Ga4PAsSb2 (Pmm2), neutral As-on-Ga antisite (next to 2 P and 2 Sb), 32-atom cell by HSE06 hybrid DFT → calculated max. energy gap near E_F 0.636 eV, calculated energy separation between the highest filled and lowest empty states 0.636 eV
ordered Ga0.75Al0.25As (P-4m2) by r2SCAN meta-GGA → cell parameter a 4.014 Å, unit cell dimension c 11.32 Å
VPtSe4 (C2/m), nanosheet, 1 layer by BEEF-vdW (remark: doubtful: the cells may differ in a second way, such as a distortion that only some of them made, so their differences needn't come from the stated change) → EA 4.91 eV
SrYAu2Al2 (Pmn21) by r²SCAN+rVV10 (remark: doubtful: it includes the strain energy of another functional's geometry) → mixing enthalpy with respect to Pnma SrAuAl and Pnma YAuAl 39.99 meV per atom
La5ScZn4, (110) film, about 8 Å thick, with Cu for the outermost Zn by optPBE-vdW → work function 3.09 eV
InSnSe3 (P-31m), nanosheet, 1 layer by HSE06+D3 → calculated minimum direct energy gap 1.854 eV
TiSn4S5Se5, nanosheet by HSE03 → calculated max. energy gap near E_F 0.815 eV, calculated energy separation between the highest filled and lowest empty states 0.815 eV
HfAgGe2 (P4/nmm), (101) slab, 10.7 Å film by r²SCAN+rVV10 → specific surface energy 1.76 J m⁻²
Cd3Al2GaAs3Se3 (Cm) by r2SCAN meta-GGA → calculated density 5.018 g/cm³, ⟨d_NN⟩ 2.488 Å, cell parameter a 7.134 Å, lattice parameter b 12.36 Å, unit cell dimension c 7.325 Å, angle β between the conventional lattice vectors a and c 108.9 degrees
NaAl11N12 (R3), far pair by PET-OMat-S (machine-learned potential) (remark: doubtful: the cell, or its vacuum, may be too small for this result) → E(pair) − E(isolated defects) -0.829 eV
Ca5Ag4Zn (P4/mmm) by r²SCAN+D4 → electronic DOS in a window of about ±0.2 eV centered on the Fermi energy 0.702 states/eV per atom
Pt2PdSe6 (P-31m), nanosheet, 1 layer by r²SCAN+D3(BJ) → enthalpy of formation -0.29 eV/atom
InAl3P3Sb (R3m), Al-site Zn (next to 4 P), 1 in 12 by r2SCAN meta-GGA → cell parameter a 4.041 Å, unit cell dimension c 40.32 Å, average bond length at the dopant site (4 nearest neighbors) 2.417 Å, change in average atomic volume -0.483 %
Hf5Co4Zn (P4/mmm), (110) slab, 8.9 Å film by DFT (PBEsol) → total magnetic moment per atom 0.06 μB per atom
CoPd4Al5 (P4/mmm) by DFT (PBEsol) → bulk modulus K 173 GPa
RbIF (I4/mmm), (101) surface, 8.1 Å film by HSE06 hybrid DFT → EA 2.36 eV
AlB3P4 (R3m) by HSE06 hybrid DFT → calculated max. energy gap near E_F 0.594 eV, calculated energy separation between the highest filled and lowest empty states 0.594 eV
Bi2Te3 (R3m), sheet, 3 layers by r²SCAN+D4 (remark: doubtful) → E_vac − E_VBM 5.27 eV; vs measured: Bi2Te3 (R-3m): ionisation energy 5.3 eV (photoemission threshold)
Sc4Bi4Te3Se (I4mm) by PET-MAD-S 1.6 (machine-learned potential) → ω_max(Γ) of the simulation cell 225.3 1/cm
VSe (Cmcm) by WC → largest on-site spin moment 2.194 Bohr magnetons
MgAg2GeS4 (I-4), (100) slab, 5.6 Å film by vdW-DF3-opt2 → E_vac − E_VBM 5.91 eV
YAgIn5 (P4/mmm), In-site Cd (12-fold site), 1 in 20 by DFT (PBEsol) → substitution energy E_sub -0.08 eV
InAl4N5 (I-4), Ge substituting for N (next to 3 Al and 1 In), 1 in 20 by r²SCAN+D3(BJ)-ATM → calculated max. energy gap near E_F 1.105 eV, calculated energy separation between the highest filled and lowest empty states 0.497 eV; vs measured: Al0.8In0.2N (alloy, P63mc): band gap 4.24 eV (film, along c, 300 K, spectroscopic ellipsometry)
Rb2PbO3 (Pnma), (100) slab, 9.1 Å film by HSE06 hybrid DFT → specific surface energy 0.94 J m⁻²
TiTaGe (I4/mmm), neutral vacant Ti site, 30-atom cell by r2SCAN meta-GGA → electronic DOS in a window of about ±0.4 eV centered on the Fermi energy 0.654 states/eV per atom
RbHgSbSe3 (P2_1/c), (001) slab, 4.2 Å film by HSE06 hybrid DFT → EA 3.30 eV
Ti5Si3 (P63/mcm) by DFT (PBEsol) → electronic DOS in a window of about ±0.4 eV centered on the Fermi energy 0.699 states/eV per atom
Ti3NbNi4 (I4mm) by DFT (PBEsol) → isotropic aggregate V_P 5.917 km/s, polycrystalline shear wave velocity 2.908 km/s, Debye temperature from elastic constants 410.0 K
PtPd5 (P-6m2), (11-20) surface, 8.2 Å film by HSE12s → calculated E_g 0.00 eV
HoAu2 (I4/mmm), (001) slab, 9.0 Å film by DFT (PBEsol) (remark: doubtful) → ⟨d_NN⟩ 2.972 Å
Mg5In2Sn2 (C2/m), (001) slab, 6.2 Å film by SOGGA (remark: doubtful) → electronic DOS in a window of about ±0.2 eV centered on the Fermi energy 0.469 states/eV per atom
ZrPtSSe3 (Cm), nanosheet, 1 layer by rVV10 → energy of cleavage 0.40 J m⁻²